Computed values

* TiMoN (space group Imma): WC density of electronic states g(E) within roughly 0.2 eV on either side of the Fermi level 0.622 states/eV per atom
* BaSrGa₂Sn₂ (space group P4mm): BEEF-vdW density of electronic states g(E) within roughly 0.2 eV on either side of the Fermi level 0.657 states/eV per atom
* ZrGa₂ (space group P6/mmm): PBEsol volume 17.3 Å³ per atom; vs experiment: ZrGa2 (Cmmm): volume 17.69 Å³/atom (diffraction)
* KRb₃AuICl₂ (space group Pm): r2SCAN+D3(BJ)-ATM ΔHf -1.66 eV atom⁻¹
* V₂WIn (space group P4/mmm): PBEsol Debye temperature from elastic wave velocities 370.0 K
* NiAg₅ (space group Cmmm), -0.75% biaxial strain in the (001) plane: PBEsol+DMFT computed bandgap 0.00 eV
* Cu₂Ga₂Se₃Te (space group C2): EV93 computed lowest direct bandgap 0.588 eV
* TaMo₇ (space group Cmmm): PBEsol density of electronic states g(E) within roughly 0.2 eV on either side of the Fermi level 0.566 states/eV per atom, Voigt–Reuss–Hill shear modulus 115.2 GPa, modulus of elasticity (Hill average) 302.8 GPa, Poisson's ratio (Hill) 0.314, longitudinal sound speed in the polycrystalline material 6.119 km/s, isotropic aggregate VS 3.184 km/s
* Ta₂WRu₃ (space group Amm2): PET-MAD-S 1.6 (machine-learned potential) K0 246 GPa
* Mg₃CdZn₂Se₆ (space group P3m1): WC ΔHf -0.91 eV atom⁻¹
* ZrTiPd₂Si₄ (space group P4mm): PBEsol (remark: without LO-TO splitting) top zone-centre optical mode 338 cm⁻¹
* Ga3AlAs4 (space group Amm2): LDA volume 22.2 Å³ per atom